the Au1 Cu1 Sn2(11-20) surface in P312, No. 149 (thickness t = 11.0 Å) was studied in r2SCAN+D3(BJ)-ATM+SOC, where its calculated band-gap energy equals 0.00 eV.
Al1 In3 P3 Sb1 in Amm2, No. 38 was studied in r2SCAN, where its calculated band-gap energy equals 0.67 eV.
the Ge2 N1 O1 P1(010) surface in Cc, No. 9 (thickness t = 9.3 Å) was studied in HSE06@PBE, where its calculated band-gap energy equals 2.13 eV.
Within HSE03, the C2 Si1 Ti1(11-20) surface in R3m, No. 160 (thickness t = 9.6 Å) is found to have a calculated band-gap energy of 1.32 eV.
Within PBE0@PBE, Ga2AlAs3 in Imm2 is found to have a calculated band-gap energy of 1.98 eV.
Within PBE, the C3 Nb1 Ta2(10-10) surface in P-3m1, No. 164 (thickness t = 13.7 Å) is found to have a calculated band-gap energy of 0.00 eV.
Within LDA, a freestanding sheet of B1 N1 in P-6m2, No. 187 (N = 2 layers) is found to have a calculated band-gap energy of 4.34 eV. In experiments on B1 N1 (P-6m2), the optical gap is 5.83 eV (film, 1 layer, UV-vis absorption).
Within r2SCAN+rVV10, CsCl-type MgSc is found to have a calculated band-gap energy of 0.00 eV.
The (100) surface of KMgAs in P4/nmm (4.6 Å film) was studied in PBE, where its calculated band-gap energy equals 1.05 eV.
Within PW91, the Li2 N2 Sn1(10-11) surface in P-3m1, No. 164 (thickness t = 7.6 Å) is found to have a calculated band-gap energy of 1.06 eV.
TiBr4 in P2/c was studied in rSCAN, where its calculated band-gap energy equals 1.99 eV.
Within HSE06@PBE, a (110) film of MgZnO2 (about 8 Å thick ({100} on the underlying cubic axes)) is found to have a calculated band-gap energy of 3.00 eV.
the wurtzite GaP(10-10) surface in P63mc, No. 186 (thickness t = 13.5 Å) was studied in PBE0@PBE, where its calculated band-gap energy equals 2.75 eV. In experiments on GaP (wurtzite, P63mc), the band gap is 2.13 eV (nanostructure, 4 K).
Within r2SCAN, the Cr2 Si6 W1(001) surface in C222, No. 21 (thickness t = 12.8 Å) (remark: doubtful) is found to have a calculated band-gap energy of 0.00 eV.
Within PBEsol, the Se1 Sn3 Te2(010) surface in C2/m, No. 12 (thickness t = 19.7 Å) is found to have a calculated band-gap energy of 0.00 eV.
Within PW91, Hg3 Mg1 O1 S3 in P3m1, No. 156 is found to have a calculated band-gap energy of 0.00 eV.